Calculated properties

[RPBE+D3] (10-10)-oriented hexagonal CdTe surface, 11.9 Å thick film: valence band maximum below the vacuum level = 5.17 eV [experiment: CdTe (phase not stated): ionisation energy = 5.78 eV (p-type, quoted as hole affinity)]
[PBE] CoNi3Si8 in #47, Va_Si× defect (next to 2 Co, 2 Ni and 6 Si), vs. pure elements, 24 atoms/cell (remark: doubtful: it includes the strain energy of another functional's geometry): ΔE_f = 1.52 eV
[PBE] (11-20)-oriented MgCdZnTe3 surface in #156, 4.5 Å thick film: CBM depth below vacuum = 3.26 eV
[rev-vdW-DF2] InS in #194, two-dimensional structure, N = 2 layers: cleaving energy = 0.26 J/m2
[HSE06@PBE] (100)-oriented IrSbTe surface in #29, 16.0 Å thick film: CBM depth below vacuum = 4.45 eV
[HSEsol] (010)-oriented InGa3AlAs5 surface in #44, 8.1 Å thick film: calculated smallest valence-to-conduction band gap at the same k-point = 1.786 eV
[SevenNet-0 (machine-learned potential)] AlTaO4 in #12: volume per atom = 12.1 Å³ per atom [experiment: volume = 11.73 Å³/atom (diffraction)]
[HSE06] AgCrTe2 in P-3m1: magnetic moment = 0.75 μ_B/atom